Q: What does PBE+D3(BJ) give for hexagonal Mo2VReS8 in P-6m2 (-2% biaxial strain in the (0001) plane) (remark: doubtful)?
A: The largest local magnetic moment (spin contribution) is 0.379 μB.

Q: What does GW (G0W0@PBE) give for zinc-blende GaP in F-43m (+1% biaxial strain in the (110) plane)?
A: The calculated minimum direct energy gap is 2.569 eV.
Experimentally, unstrained GaP (F-43m) has a smallest direct gap of 2.9 eV (300 K).

Task: estimate the GGA-PBE result for CoFe2Pt in P4/mmm (on the lattice of RuFe2Pt).
Answer: magnetic moment per atom 0.00 μB per atom

Q: What does GGA-PBE give for trigonal AgCuBr2 in P3m1 (+1% biaxial strain in the (0001) plane)?
A: The mean atomic volume is 27.3 Å3/atom.

Q: What does GGA-PBE give for CoCu in P-6m2?
A: The magnetic moment per atom is 0.84 μB per atom.

Q: What does vdW-DF2 give for rhombohedral CoCu3 in R-3m (-3% biaxial strain in the (11-20) plane)?
A: The calculated bandgap is 0.00 eV.

Task: estimate the PBE+D3 result for rhombohedral Bi2Te3 in R-3m (+2.4% biaxial strain in the (0001) plane).
Answer: mean atomic volume 35.1 Å3/atom
As measured, unstrained Bi2Te3 (R-3m) has a volume of 33.95 Å³/atom (diffraction).

Q: What does RPBE give for TiSiC2 in P63mc (+3% biaxial strain in the (0001) plane)?
A: The hole effective mass (harmonic mean over directions) is 0.826 m₀.

Q: What does GGA-PBEsol give for δ′-NbN in P63/mmc (-1% biaxial strain in the (0001) plane) (remark: without LO-TO splitting)?
A: The highest phonon wavenumber at q = 0 (without LO–TO splitting) is 671 cm-1.

Q: What does LDA give for orthorhombic MnNiP in Pnma?
A: The DOS near EF (about ±0.4 eV) is 0.695 states/eV per atom, the spin polarisation in the vicinity of the Fermi level is -41.42 % and the largest local magnetic moment (spin contribution) is 1.719 μB.

Q: What does PET-OMat-S (machine-learned potential) give for AlBNP in P3m1 (+1% biaxial strain in the (0001) plane)?
A: The total energy per atom referenced to zero strain is 2.874 meV/atom and the average in-plane normal stress (+ tensile, − compressive) is 3.829 GPa.

Q: What does GGA-PBE give for HfZrO4 in P-421m?
A: The hole effective mass (harmonic mean over directions) is 2.035 m₀.

Q: What does GGA-PBEsol give for orthorhombic Ru3Co in Pmm2?
A: The mean atomic volume is 12.6 Å3/atom.

Task: estimate the AM05 result for CuAu-ordered GaP0.5As0.5.
Answer: mean atomic volume 21.4 Å3/atom

Task: estimate the GGA-PBE result for InAl3P2As2 in Pmm2 (on the lattice of GaAl3P2As2).
Answer: lowest zone-centre optic mode frequency (negative when imaginary) 58.86 cm-1, mean clamped-ion dielectric constant 9.310 and polarization-averaged long-wavelength refractive index 3.051

Q: What does GFN1-xTB (tight binding) give for tetragonal ordered Sn0.2Si0.8C in I-4m2 (-1.5% biaxial strain in the (100) plane)?
A: The mean atomic volume is 11.4 Å3/atom.

Q: What does PET-OMat-S (machine-learned potential) give for trigonal Nb2N3 in P-3m1 (remark: without LO-TO splitting)?
A: The highest phonon wavenumber at q = 0 (without LO–TO splitting) is 1057 cm-1.

Task: estimate the GGA-PBEsol result for FeNiB2 in Imma (+1.5% biaxial strain in the (001) plane).
Answer: calculated bandgap 0.00 eV

Q: What does MACE-MPA-0 (machine-learned potential) give for matlockite-type YOCl (+3% biaxial strain in the (001) plane)?
A: The total energy per atom referenced to zero strain is 9.289 meV/atom and the average in-plane normal stress (+ tensile, − compressive) is 2.847 GPa.

Task: estimate the GGA-PBE result for trigonal La2BiAl3O9 in P-3m1.
Answer: bulk modulus 190 GPa

Q: What does GGA-PBEsol give for tetragonal ordered Sc0.75Ga0.25N in P4/mmm?
A: The density ρ is 4.993 g/cc, the mean nearest-neighbour distance is 2.170 Å, the a is 3.136 Å, the lattice parameter c is 8.816 Å and the average distance from the Ga site to its 6 nearest neighbors is 2.198 Å.

Q: What does HSE06@PBE give for rhombohedral Na2BiSbO6 in R3?
A: The calculated bandgap is 2.90 eV.

Task: estimate the MACE-MPA-0 (machine-learned potential) result for TaNbS5 in Cm (remark: without LO-TO splitting).
Answer: highest phonon wavenumber at q = 0 (without LO–TO splitting) 468 cm-1

Task: estimate the GGA-PBEsol result for Ni in Fm-3m (-0.5% biaxial strain in the (111) plane).
Answer: mean atomic volume 10.3 Å3/atom
As measured, unstrained Ni (Fm-3m) has a volume of 10.94 Å³/atom (293 K, diffraction).

Q: What does PET-OMAD-S (machine-learned potential) give for AgCu3O2 in Cmce (-2% biaxial strain in the (001) plane)?
A: The mean atomic volume is 13.8 Å3/atom.

Q: What does LAK give for orthorhombic VWN2 in Pmm2 (-1.6% uniaxial strain along [001])?
A: The DOS near EF (about ±0.2 eV) is 0.479 states/eV per atom, the average electron speed at the Fermi level is 3.971 10⁵ m/s, the total energy per atom referenced to zero strain is 4.979 meV/atom and the tension-positive uniaxial stress is -9.972 GPa.

Task: estimate the GGA-PBEsol result for orthorhombic MgGeO2 in Amm2 (at 10 GPa).
Answer: maximum first-shell bond length around germanium 2.129 Å and relative change in volume ΔV/V0 -8.810 %

Task: estimate the GGA-PBE result for a 2D form of TiPtSe4.
Answer: EA 5.13 eV

Task: estimate the SevenNet-l3i5 (machine-learned potential) result for Sr2ZnBi2 in Ibam (+2.4% uniaxial strain along [001]).
Answer: mean atomic volume 35.2 Å3/atom

Task: estimate the PBE+D3(BJ) result for monoclinic WMo3S2Se6 in Cm (-3% biaxial strain in the (100) plane) (remark: doubtful).
Answer: CBM effective mass 0.44 m₀

Q: What does SevenNet-l3i5 (machine-learned potential) give for GaInO3 in R3c?
A: The mean atomic volume is 11.5 Å3/atom.
When GaInO3 (P63/mmc) is measured, the volume is 11.42 Å³/atom (diffraction).

Task: estimate the GGA-PBEsol result for rhombohedral NaLiNb2O6 in R3 (-1.2% biaxial strain in the (0001) plane).
Answer: hole effective mass (harmonic mean over directions) 2.381 m₀, total energy per atom referenced to zero strain 2.488 meV/atom and average in-plane normal stress (+ tensile, − compressive) -2.600 GPa